DFT results

PtIn2 [Fm-3m], (110) surface, 4.5 Å film; DFT-PBEsol; average distance from each atom to its closest neighbor: 2.725 Å; height difference between the highest and lowest nuclei in the film: 2.450 Å; closest atom–atom distance: 2.725 Å
chalcopyrite copper indium diselenide(110) slab, t_film = 8.3 Å; PET-OMAD-S (machine-learned potential); surface energy per unit area: 0.37 J/m^2
InGa3Al2P2As4 [Pm]; DFT-PBEsol; mass density: 4.501 g/cm³; average distance from each atom to its closest neighbor: 2.411 Å; unit cell dimension a: 6.945 Å; unit-cell parameter b: 4.008 Å; c-axis length: 9.804 Å; conventional unit cell angle β: 90.11 deg
Nb2V2CN3 [Imm2]; DFT-PBE; calculated bandgap energy: 0.00 eV
carbon [R-3m], two-dimensional (2D) nanosheet, layer count 3; DFT-r2SCAN; vacuum work function: 4.35 eV; vs experimental value: C (graphene, P63/mmc): work function = 4.31 eV (monolayer, film, 300 K, scanning Kelvin probe microscopy with gold-calibrated tip)
InGaN2 [Pmn21], (100) surface, 8.5 Å film; HSE06@PBE; calculated bandgap energy: 1.67 eV; vs experimental value: In0.5Ga0.5N (alloy, wurtzite, P63mc): band gap = 1.75 eV (film, 295 K, optical absorption)
Ru-Ga compound Ru3Ga [P6_3/mmc]; DFT-PBEsol; unit cell dimension a: 5.390 Å; c-axis length: 4.303 Å
lithium calcium silicide (Li2CaSi) [P4/mmm], (110) facet, t_film = 5.0 Å; PBEsol+D3(BJ) (remark: doubtful); DOS within ~0.2 eV of EF: 0.590 states/eV per atom
ordered In0.5Ga0.5P0.75As0.25 [Cm]; r2SCAN+D3(BJ); calculated bandgap energy: 1.07 eV
InPS4 [I-4], neutral In-on-P antisite (In_P), 30-atom cell, μi = μi(pure element); DFT-PBEsol; formation energy E_f: 2.43 eV
strontium hafnium ruthenium silicide (SrHfRu2Si2) [P4mm], neutral Ru-on-Hf antisite (Ru_Hf), 24-site supercell; DFT-r2SCAN; DOS within ~0.4 eV of EF: 0.583 states/eV per atom
scandium aluminum indium nitride (Sc4AlInN6) [C2]; DFT-PBE; mass density: 4.978 g/cm³; average distance from each atom to its closest neighbor: 2.182 Å; unit cell dimension a: 5.508 Å; unit-cell parameter b: 9.542 Å; c-axis length: 5.467 Å; conventional unit cell angle β: 109.6 deg
Pt3TeSe3S2 [R3]; DFT-PBEsol; formation energy: -0.39 eV/atom
zirconium dioxide [Pca2_1], neutral O self-interstitial (O_i), 24-site supercell; HSE06@PBE; calculated maximum gap around the Fermi energy: 5.516 eV; calculated electronic gap between occupied and empty levels: 5.516 eV; vs experimental value: undoped ZrO2 (P21/c): band gap = 5.5 eV
palladium ditelluride(111) slab [Pa-3], t_film = 7.6 Å; MACE-MPA-0 (machine-learned potential); surface energy per unit area: 0.43 J/m^2
Ni-Pt compound NiPt [P-6m2], (11-20) facet, t_film = 9.4 Å; AM05; calculated bandgap energy: 0.00 eV; vs experimental value: bulk Pt0.5Ni0.5 (alloy, disordered fcc, Fm-3m): band gap = 0 eV (a metal, no gap)